According to GGA-PBEsol, CuGaSi₂O₆ [R3] (at p = 20 GPa) has a volume per atom of 8 Å³ per atom. At the SevenNet-0 (machine-learned potential) level, ScTiTaO₆ [P-31c] shows a volume per atom of 12 Å³ per atom. In the lab, unstrained Ge (Fd-3m) shows a volume of 22.63 Å³/atom (diffraction). At the DFT-LDA level, 4H-germanium (+2% strain applied along the [0001] axis) shows a volume per atom of 23 Å³ per atom. At the GGA-PBEsol level, TiWCo₅CuAl₄ [Pmmm] shows a volume per atom of 12 Å³ per atom. At the r2SCAN meta-GGA level, Ca₂N₂Cl [C2/c] shows a volume per atom of 17 Å³ per atom. According to GGA-PBEsol, Na₂ScAsSe₂S₂ [P2/m] has a volume per atom of 21 Å³ per atom. At the PET-OMat-S+D3(BJ) (machine-learned potential) level, SiCl₃ [R-3] (at p = 0.5 GPa) shows a volume per atom of 28 Å³ per atom. At the GGA-PBEsol level, NaGaCl₃Br [Cm] (-3.6% strain applied along the [010] axis) shows a volume per atom of 29 Å³ per atom. According to HSE12, LaRu₂Zn₂C [P4/mmm] has a volume per atom of 16 Å³ per atom. Measurements on unstrained CaGe2O5 (P-1) find a volume of 11.35 Å³/atom (diffraction). According to r2SCAN meta-GGA, triclinic CaGe₂O₅ (biaxial ε∥ = +1%, (010) plane) has a volume per atom of 12 Å³ per atom. At the GGA-PBEsol level, Sc₄Rh₃Cu [P4/mmm] shows a volume per atom of 16 Å³ per atom. In the lab, unstrained In3S4 (Fd-3m) shows a volume of 22.02 Å³/atom (diffraction). At the r2SCAN meta-GGA level, In₃S₄ [Cmmm] (-3% strain applied along the [010] axis) shows a volume per atom of 22 Å³ per atom. According to PET-OMat-S (machine-learned potential), IrCo₂Ni₂ [C2/m] has a volume per atom of 12 Å³ per atom. At the MACE-MPA-0 (machine-learned potential) level, In2Ga3Al2P7 [R3m] (+0.75% uniaxial strain along [1-100]) shows a volume per atom of 23 Å³ per atom. According to rev-vdW-DF2, Ru₂CoAl₄ [P4/mmm] has a volume per atom of 14 Å³ per atom. According to SevenNet-l3i5 (machine-learned potential), Ti₅Se₄ [I4/m] has a volume per atom of 19 Å³ per atom. In experiments on NbPd3 (I4/mmm) at ambient pressure, the volume is 14.90 Å³/atom (diffraction). At the mBEEF level, α-NbPd₃ (at p = 8 GPa) shows a volume per atom of 14 Å³ per atom. At the PET-OMat-S (machine-learned potential) level, TiMo₃Co₈ [P3m1] shows a volume per atom of 12 Å³ per atom. At the GGA-PBEsol level, In₄Al₂N₃Sb₃ [P3m1] shows a volume per atom of 20 Å³ per atom. At the r2SCAN meta-GGA level, Na₆CuS₄ [P6₃mc] shows a volume per atom of 21 Å³ per atom. According to r²SCAN+D3(BJ), VPt₄S₃Se₇ [P3m1] has a volume per atom of 20 Å³ per atom. At the MACE-MPA-0 (machine-learned potential) level, Al₄Te₃O₃ [Cm] shows a volume per atom of 22 Å³ per atom. At the GGA-PBEsol level, Sr₂Pt₄Si₃ [I-4m2] (biaxial ε∥ = -1%, (100) plane) shows a volume per atom of 19 Å³ per atom. According to GGA-PBEsol, CrWN₂ [Pmm2] has a volume per atom of 9 Å³ per atom.